Cd3Ca2Se4Te (No. 8) (+2.25% [100] uniaxial strain, lateral dimensions fixed) was studied in HSE, where its computed smallest direct gap equals 1.986 eV, its energy relative to the unstrained cell equals 3.444 meV/atom and its uniaxial stress, positive in tension equals 1.781 GPa. Within HSE, ordered In0.5Al0.5ScSb2 (No. 160) (cell parameters taken from InGa2AlSb4) is found to have a computed smallest direct gap of 1.603 eV. LaMgNO (No. 123) was studied in GGA-PBEsol (remark: doubtful: the gap is so narrow that the bands may be crossed or inverted), where its computed smallest direct gap equals 0.605 eV. TiSnS2Se2 (No. 156) was studied in TPSSh, where its computed smallest direct gap equals 0.745 eV. SnPb3S4 (No. 166) was studied in HSE, where its computed smallest direct gap equals 0.536 eV. Within LDA, C6N6O3 (No. 176) (at p = 2 GPa) is found to have a computed smallest direct gap of 2.046 eV. Rb4HCl2Br (No. 10) was studied in r2SCAN+D4, where its computed smallest direct gap equals 4.175 eV. Within TASK, GaS (R-3m) (-0.5% uniaxial strain along [0001]) is found to have a computed smallest direct gap of 2.921 eV. When GaS (3-layer polytype, R-3m) is measured, the band gap is 2.55 eV (film, room-temperature photoluminescence). Within r²SCAN, HfSSe (No. 156) is found to have a computed smallest direct gap of 1.361 eV. o-HfO2 (No. 29) (ε_[001] = -1.5%, uniaxial) was studied in evGW0@r2SCAN, where its computed smallest direct gap equals 6.708 eV. In the lab, unstrained HfO2 (monoclinic, P21/c) shows a smallest direct gap of 5.61 eV (powder, 300 K, diffuse reflectance). Within HSE, PbLaKF6 (No. 143) is found to have a computed smallest direct gap of 6.556 eV and a hole mass (harmonic mean over directions) of 2.607 m_e. AgYBaS3 (No. 63) was studied in HSE, where its computed smallest direct gap equals 2.842 eV. BiLaO2S (No. 156) was studied in LC-ωPBE, where its computed smallest direct gap equals 8.474 eV. Within AM05, AlB2As3 (I-4m2) (at 2.5 GPa) is found to have a computed smallest direct gap of 0.818 eV. CdHfN2 (I-42d) was studied in r²SCAN, where its computed smallest direct gap equals 2.581 eV. Ba4N2HBr (No. 166) ((0001)-plane biaxial strain: +0.75%) was studied in r2SCANh+SOC, where its computed smallest direct gap equals 1.979 eV. Within r2SCANh, ordered Sr0.5Ca0.5S (No. 123) ((001)-plane biaxial strain: +3%, cell clamped out of plane) is found to have a computed smallest direct gap of 3.549 eV. Within GW (G0W0 from HSE06), IrKS2 (No. 164) is found to have a computed smallest direct gap of 2.697 eV. Within MS1, RbK4AuAs2 (R-3m) is found to have a computed smallest direct gap of 1.458 eV. ordered Rb0.5Cs0.5IO3 (No. 6) was studied in PBE0, where its computed smallest direct gap equals 5.067 eV. Bi2Si2O7 (No. 12) was studied in LDA, where its computed smallest direct gap equals 2.390 eV. Within HSE, InAuS2 (No. 166) is found to have a computed smallest direct gap of 2.078 eV. Within LDA, Zn5MgS3Se3 (No. 156) ((0001)-plane biaxial strain: +2.4%) is found to have a computed smallest direct gap of 1.402 eV. BiPbO2F (No. 11) was studied in DD-r2SCANH, where its computed smallest direct gap equals 4.202 eV. MgTiRhIn (F-43m) (on the lattice of MgTiRhAl) was studied in HSE, where its computed smallest direct gap equals 1.892 eV. anatase-type SnO2 was studied in LDA, where its computed smallest direct gap equals 2.060 eV. In experiments on SnO2 (rutile, P42/mnm), the band gap is 3.5 eV. YZnNS (R-3m) was studied in HSE06+D3(BJ), where its computed smallest direct gap equals 1.929 eV. Within rSCAN, In3GaN4 (P-43m) is found to have a computed smallest direct gap of 0.303 eV. GaRhS (No. 31) (ε_[010] = -1%, uniaxial) was studied in HISS, where its computed smallest direct gap equals 1.291 eV, its energy relative to the unstrained cell equals 1.068 meV/atom and its uniaxial stress, positive in tension equals -2.115 GPa. Within GLLB-SC, ScMgNO (No. 123) (at p = 2.5 GPa) is found to have a computed smallest direct gap of 2.518 eV. Within HSE, BaSr2As2 (P-3m1) (remark: doubtful: two programs disagree under PBEsol) is found to have a computed smallest direct gap of 2.163 eV. ordered Cd0.875Zn0.125Se (No. 156) was studied in r²SCAN, where its computed smallest direct gap equals 1.111 eV.